DFT-PBEsol run on LuGeNO2 [Imma] finished: CBM effective mass = 0.79 mₑ
DFT-PBEsol run on rhombohedral InGa2Al4N7 [R3m] finished: mean atomic volume = 11.4 Å³ per atom
DFT-PBEsol run on tetragonal LuSbO4 [I41/a] (remark: doubtful: the cell is unstable against strain in DFT) finished: elastic stiffness c11 = 284.9 GPa, elastic stiffness c12 = 137.9 GPa, elastic stiffness c13 = 77.16 GPa, elastic stiffness c33 = 231.5 GPa, elastic stiffness c44 = 25.90 GPa
DFT (LDA) run on Cs2KRbMg2Cd2Sb4 [Fmm2], +2.4% uniaxial strain along [100] (remark: doubtful: the gap is so narrow that the bands may be crossed or inverted) finished: computed band gap E_g = 0.11 eV
TM run on monoclinic Sn2TiTe6 [C2/m] finished: DOS near E_F (about ±0.2 eV) = 0.596 states/eV per atom
BLYP run on MoCu5 [Cmmm] finished: computed band gap E_g = 0.00 eV
DFT (LDA) run on hexagonal PuFe2 [P63/mmc] (remark: doubtful: the cells may be in different spin or electronic states, so their differences needn't come from the stated change) finished: heat of formation = -0.14 eV/atom; vs measured: PuFe2 (ζ): formation enthalpy = -27.3 kJ/mol
PET-OMat-S (machine-learned potential) run on rhombohedral HgPbSeTe [R3m] finished: lowest optical phonon frequency at Γ (imaginary shown as negative) = 10.42 cm⁻¹
DFT (r2SCAN) run on monoclinic BaPd2S4 [P21/m], -1.6% biaxial strain in the (001) plane finished: mean atomic volume = 22.1 Å³ per atom
OFR2 run on tetragonal K2VFCl4 [P4/mmm] (remark: doubtful: it includes the strain energy of another functional's geometry) finished: heat of formation = -2.06 eV/atom
DFT (LDA) run on hexagonal Hf2ZrV3N6 [P-62m] finished: heat of formation = -1.56 eV/atom
DFT (r2SCAN) run on orthorhombic AgCuHgGeSe4 [Ama2], +1.2% uniaxial strain along [100] finished: mean atomic volume = 25.2 Å³ per atom
DFT-PBEsol run on pyrochlore Bi2Sn2O7 [Fd-3m], +2% biaxial strain in the (110) plane finished: CBM effective mass = 0.38 mₑ
DFT-PBEsol run on cubic BaVS3 [Pm-3m], at 6 GPa finished: mean atomic volume = 19.2 Å³ per atom; vs measured: BaVS3 (P63/mmc) at ambient pressure: volume = 22.06 Å³/atom (diffraction)
HISS run on triclinic W2Ru4IrPt [P1] finished: computed band gap E_g = 0.00 eV
DFT-PBEsol run on rhombohedral RbAuF6 [R-3] finished: hole effective mass (harmonic mean over directions) = 4.538 mₑ
hybrid DFT (HSE06) run on Ba2FeZnN [P4/mmm] (remark: not the ground state; doubtful) finished: K_0 = 57 GPa
optB86b-vdW run on triclinic C2H6N10O2 [P-1] (remark: doubtful) finished: CBM effective mass = 3.60 mₑ
DFT-PBEsol run on tetragonal Co2PdFe9 [P4/mmm] (remark: doubtful) finished: DOS near E_F (about ±0.4 eV) = 0.734 states/eV per atom
MACE-MPA-0 (machine-learned potential) run on monoclinic Zn2Sn2SiO8 [C2/m] finished: lowest optical phonon frequency at Γ (imaginary shown as negative) = -207.1 cm⁻¹
WC run on monoclinic Pb2MgMoO6 [C2/m] (remark: doubtful: it includes the strain energy of another functional's geometry) finished: heat of formation = -1.92 eV/atom
hybrid DFT (HSE06) run on tetragonal AgInGa5 [P4/mmm] finished: computed band gap E_g = 0.00 eV
SevenNet-l3i5 (machine-learned potential) run on tetragonal Fe5InAl4 [P4/mmm] finished: lowest optical phonon frequency at Γ (imaginary shown as negative) = 77.21 cm⁻¹
DFT-PBEsol run on Ni5In [Cmmm], spins alternating (100) planes (remark: doubtful) finished: magnetic moment = 0.00 Bohr magnetons per atom
DFT (r2SCAN) run on Cs2PdMgBr6 [I4/mmm] finished: mean atomic volume = 32.8 Å³ per atom
vdW-DF2 run on monoclinic Rh2Co [C2/m], +1.5% uniaxial strain along [010] finished: DOS near E_F (about ±0.2 eV) = 1.544 states/eV per atom, near-E_F spin polarization = 12.17 %, largest on-site spin moment = 1.550 Bohr magnetons
DFT-PBEsol run on cubic CoNi5O8 [F-43m], +2% biaxial strain in the (111) plane, other dimensions held finished: average of the two in-plane principal stresses (tension taken as positive) = 11.81 GPa
DFT (r2SCAN) run on orthorhombic LuNiIn2 [Cmcm], -1.2% biaxial strain in the (001) plane finished: unit cell dimension a = 4.191 angstrom, b-axis length = 10.13 angstrom, cell length c = 7.438 angstrom, mass per unit volume = 9.747 g cm⁻³, mean NN distance = 2.705 angstrom, shortest In–neighbor distance in the first coordination shell = 2.645 angstrom
DFT (r2SCAN) run on rhombohedral Ca6MoWO12 [R-3], +2% uniaxial strain along [11-20] finished: mean atomic volume = 14.1 Å³ per atom
rSCAN run on BaSbO3 [C2/m] (remark: doubtful) finished: hole effective mass (harmonic mean over directions) = 0.610 mₑ
DFT (r2SCAN) run on LaAu4Cd3 [P4/mmm] finished: DOS near E_F (about ±0.2 eV) = 0.389 states/eV per atom
MS-PBEl run on trigonal Pb2Cd3SnSe6 [P3m1] finished: mean atomic volume = 25.9 Å³ per atom